Crystal  Symmetry  System  expt.  Theory  Remark  Result
GaAl2As3  -  film, in (100) orientation,, around 10 Å thick, {110} surface in the parent cubic setting, substitutional Sb on the outermost As sites  -  r²SCAN  -  electron affinity 4.3 eV
Zr3TiO8  I-42m  -  -  r²SCAN  -  energy of mixing from ZrO2 and TiO2 in the P42/nmc structure -28.44 meV/atom
demicheleite-(Cl) (BiSCl)  Pnma, #62  -  band gap = 1.89 eV (SbSI type)  HSE06@PBE  -  calculated band gap 2.4 eV
TiWC  P3m1, #156  Mg at the Ti position, substituted fraction x = 1/9  -  GGA-PBEsol  -  density of states within about 0.4 eV of the Fermi level 0.494 states/eV per atom
PbSnI2Br2  -  sheet  -  GGA-PBEsol  -  ionization energy 6.1 eV
Ta2AgCu3  P3m1, #156  -  -  DFT-LDA  -  density of states within about 0.4 eV of the Fermi level 0.576 states/eV per atom
NiAl  -  film, in (110) orientation,, thickness ~12 Å, Si replacing the outermost Al atoms  -  GGA-PBE  -  mean distance to the nearest neighbour 2.461 Å; height between the outermost atoms 10.12 Å; distance from a replaced site to the nearest atom of the rest of the film 2.414 Å
LuH2  I4/mmm, #139  neutral Lu vacancy, H-rich chemical potentials, 24 atoms per supercell, biaxial ε∥ = -2% in (001)  -  GGA-PBEsol  -  defect formation energy 1.5 eV
LiCuClBr (11-20) surface  P3m1, #156  d_slab = 7.8 Å  -  HSE  -  electron affinity 2.4 eV
Fe2CoO3  I4/mmm, #139  -  -  GGA-PBE  doubtful: it includes the strain energy of another functional's geometry  energy of formation -0.9 eV/atom
Y2AlSi2 (1 0 0) surface  Immm, #71  d_slab = 6.1 Å  -  GGA-PBEsol  -  mean distance to the nearest neighbour 2.668 Å; distance between the film's outermost nuclei 4.097 Å; shortest distance between two atoms 2.404 Å
NbMoCN  P3m1, #156  W at the Nb position, substituted fraction x = 1/9  -  MACE-MPA-0 (machine-learned potential)  -  substitution energy 1.1 eV
In3P2Sb (0 1 0) surface  Imm2, #44  d_slab = 19.3 Å  -  rSCAN  -  ionization energy 4.8 eV
half-Heusler TiPtGe (1 1 0) surface  F-43m, #216  d_slab = 8.5 Å  -  GGA-PBE  -  mean distance to the nearest neighbour 2.530 Å; distance between the film's outermost nuclei 6.608 Å; shortest distance between two atoms 2.485 Å
Al2SeS  P-6m2, #187  neutral S vacancy, (0001) biaxial strain ε = +1.5% (indexed on the ordered crystal's axes), 32 atoms per cell, elemental reference states  -  SCAN  doubtful: it includes the strain energy of another functional's geometry  defect formation energy 4.2 eV
CdCl2  R-3m, #166  isolated sheet, 3-layer slab  bulk CdCl2 (R-3m): band gap = 6.4 eV (single crystal, near-normal-incidence reflectance)  HSE06@PBE  -  calculated smallest direct gap 5.008 eV
La4HfZr3O14  R-3m  -  -  GGA-PBEsol  doubtful: it includes the strain energy of another functional's geometry  energy of mixing from La2Zr2O7 and La2Hf2O7 in the Fd-3m structure 0.170 meV/atom
Cu6AlBi  P-6m2  -  -  r²SCAN  -  density of states within about 0.4 eV of the Fermi level 0.303 states/eV per atom
SnGeSi2O8  C2  -  -  GGA-PBE  -  hole mass (harmonic mean over directions) 3.600 m_e; energy of mixing from GeSiO4 and SnSiO4 in the C2221 structure 1.474 meV/atom
hexagonal GaN (10-10) surface  -  d_slab = 5.6 Å  -  GGA-PBE  -  surface energy 1.4 J/m2
TaNb3P4  C2, #5  -  -  PET-OMAD-S (machine-learned potential)  -  volume 16 Å³/atom
ZnPS3  C2/m, #12  Bi at the S position (site 1 of 2), substituted fraction x = 1/18  -  HSEsol  doubtful  net spin moment of the cell 0.000 μB; largest spin moment on one atom 0.000 μB
TiNiSi4  R-3m, #166  Co at the Ni position, substituted fraction x = 1/4  -  GGA-PBEsol  -  density of states within about 0.4 eV of the Fermi level 0.315 states/eV per atom
Bi4Sb2Te9  C2/m, #12  isolated sheet, 2-layer slab  -  PBE+D3(BJ)  -  mean distance to the nearest neighbour 3.056 Å; height between the outermost atoms 17.76 Å; mean spacing of the layers 10.15 Å
InGaSSe  R3m, #160  -  -  PBE+D3  -  hole mass (harmonic mean over directions) 0.246 m_e
beta-brass (CuZn)  Pm-3m, #221  (1 1 0) surface plane, d_slab = 6.3 Å  bulk CuZn (Pm-3m): band gap = 0 eV (metallic, no gap)  GGA-PBE  -  calculated band gap 0.0 eV
WSSe  P-3m1, #164  isolated sheet, 4-layer slab  -  r²SCAN  -  electron affinity 3.6 eV
β-InSe  P63/mmc  -  -  PBE+D3(BJ)  -  volume 29 Å³/atom
NaGeI3  P21/m, #11  isolated sheet, 1 layer thick  -  PBE+D3(BJ)  -  ionization energy 6.0 eV
PdNiSi2 (0 1 0) surface  Pmn21, #31  d_slab = 21.5 Å  -  r²SCAN  -  work function 4.9 eV
ZnSiO3 (1 0 0) surface  C2/m, #12  d_slab = 5.0 Å  -  GGA-PBE  -  calculated band gap 2.1 eV
IrSbS  Pmn21  (110) surface, 12.1 Å film  -  DFT-LDA  -  ionization energy 5.1 eV